Simulation summary

Crystal; Space group; System; Method; Remark; Result; observed
Sb4SeSTe4; Pm; -; PET-OMat-S+D3(BJ) (machine-learned potential); -; K0 36 GPa; -
MnPt5; C2/m; -; PBEsol; not the ground state; mean atomic volume 14.7 Å^3/atom; -
PdSnZr (010) surface; Pnma; thickness t = 4.5 Å; rev-vdW-DF2; -; calculated band gap 0.00 eV; -
Ge5Si8Sn; Cm; neutral vacant Ge site (Va(Ge)) (next to 3 Si and 1 Sn), 42-atom supercell; r2SCAN; -; "average nearest-neighbor outward relaxation at the defect site -0.475 Å; largest host-atom relaxation distance 1.913 Å"; -
Ge11Sn; C2; substitutional In on the Ge site (In(Ge)) (site 4 of 6), 1 out of 22; GFN1-xTB (tight binding); -; calculated energy of the lowest unoccupied state relative to the highest occupied state 0.000 eV; -
Ba2NSbSr; P4/mmm; -; r2SCAN; -; K0 43 GPa; -
MnCo7; P4/mmm; neutral Co vacancy (site 4 of 4), 32-atom cell; PBEsol+DMFT; -; "maximum long-time d-shell magnetic moment in the paramagnetic phase 2.172 μB; largest instantaneous d-shell moment m_inst 2.844 μB"; -
stannite Cu2CdSnS4; I-42m; Zn substituting for Cu, 1 in 8; HSE06; -; calculated energy of the lowest unoccupied state relative to the highest occupied state 0.000 eV; -
CuHf2Bi3; P-4m2; Pd substituting for Cu, 1 in 4; HSE03; -; average DOS within approximately ±0.4 eV of the Fermi level 0.454 states/eV per atom; -
Li4CuNBr2; Immm; (100) surface, 7.3 Å film; PBEsol; -; CBM depth below vacuum 3.06 eV; -
Ga2O7Si2 (010) surface; P2_1/c; thickness t = 4.7 Å; HSEsol; -; calculated direct band gap 4.257 eV; -
ordered Ge0.75Si0.25C; Cm; substitutional Sn on the C site (Sn(C)) (site 3 of 3), 1 out of 16; HSE06; doubtful: it includes the strain energy of another functional's geometry; ΔE_sub 2.98 eV; -
F7HO2V4; P1; -; PET-OMat-S (machine-learned potential); -; "polycrystalline shear modulus in the Voigt-Reuss-Hill approximation 33.99 GPa; aggregate Young's modulus Y (VRH) 86.19 GPa; maximum zone-centre phonon frequency ω_max of the modelled cell 1443 cm^-1; Poisson's ratio νH in the Hill approximation 0.268; vL (polycrystal) 5.501 km s⁻¹; polycrystalline transverse sound velocity 3.097 km s⁻¹"; -
MoRhP; Pnma; (010) surface, 7.8 Å film; SG4; -; average DOS within approximately ±0.2 eV of the Fermi level 1.000 states/eV per atom; -
Co2CuPt3 (101) surface; P4/mmm; thickness t = 10.4 Å; AM05; -; magnetic moment 0.81 μB per atom; -
Nb8V; I4/mmm; neutral vacant Nb site (Va(Nb)) (14-fold site), 27-atom supercell; HSEsol; -; average DOS within approximately ±0.4 eV of the Fermi level 1.123 states/eV per atom; -
CeN2Sr; R-3m; -; r²SCAN+D3(BJ); -; E_form -1.45 eV/atom; -
AlRu2Sc8; Cm; -; r²SCAN+D3(BJ); -; average DOS within approximately ±0.4 eV of the Fermi level 0.746 states/eV per atom; -
AgAl (001) surface; Fd-3m; thickness t = 4.0 Å; r2SCAN; doubtful: the k-mesh, or the interpolation on it, may be too coarse; work function φ 4.17 eV; -
AsMo; P3m1; -; LDA; -; average DOS within approximately ±0.4 eV of the Fermi level 0.486 states/eV per atom; -
Rh7Ti; Fm-3m; neutral vacant Ti site (Va(Ti)), 32-atom supercell; TASK; -; average DOS within approximately ±0.4 eV of the Fermi level 0.965 states/eV per atom; -
ScSe; P63/mmc; neutral B interstitial, 36-atom cell; PBEsol; -; largest host-atom relaxation distance 0.192 Å; -
Au2ScSi (001) surface; Cmcm; thickness t = 13.9 Å; LDA (VWN); -; average DOS within approximately ±0.2 eV of the Fermi level 0.493 states/eV per atom; -
4H(a)-Se2Ta; -; freestanding sheet, 2-layer; r²SCAN+D3(BJ); -; work function φ 5.58 eV; Se2Ta (P63/mmc): work function 5.5 eV (film, 4 layers, in-situ ultraviolet photoemission)
Cl6IrLi2; R-3; freestanding sheet, 2-layer; r²SCAN+rVV10; -; magnetic moment 0.11 μB per atom; -
Co3Ru3W2; P-6m2; neutral vacant Co site (Va(Co)), relative to the pure elements, supercell of 24 atoms; HSE06; doubtful: it includes the strain energy of another functional's geometry; ΔEf 1.88 eV; -
S2SnSr (100) surface; P2_1/m; thickness t = 12.6 Å; LDA; -; ionization energy 4.65 eV; -
MoNi2Si3; R3m; -; optB88-vdW; -; average DOS within approximately ±0.4 eV of the Fermi level 0.480 states/eV per atom; -
AuCu4Sc5 (101) surface; P4/mmm; thickness t = 12.7 Å; HSE06; -; work function φ 3.55 eV; -
Bi2GeMnS6; R3; substitutional Cd on the Bi site (Cd(Bi)) (site 1 of 2), 1 out of 6; PBEsol+DMFT; "not the ground state; doubtful: the result may owe much to the strain of another method's geometry"; "maximum long-time d-shell magnetic moment in the paramagnetic phase 4.467 μB; largest instantaneous d-shell moment m_inst 4.533 μB"; -
AlCuRhSc (110) surface; F-43m; thickness t = 13.1 Å; LDA; -; work function φ 4.16 eV; -
Ga3Al5As8; Pm; neutral As vacancy (site 3 of 8), 32-atom cell, from the pure elements; HSE06; doubtful: it includes the strain energy of another functional's geometry; ΔEf 4.39 eV; -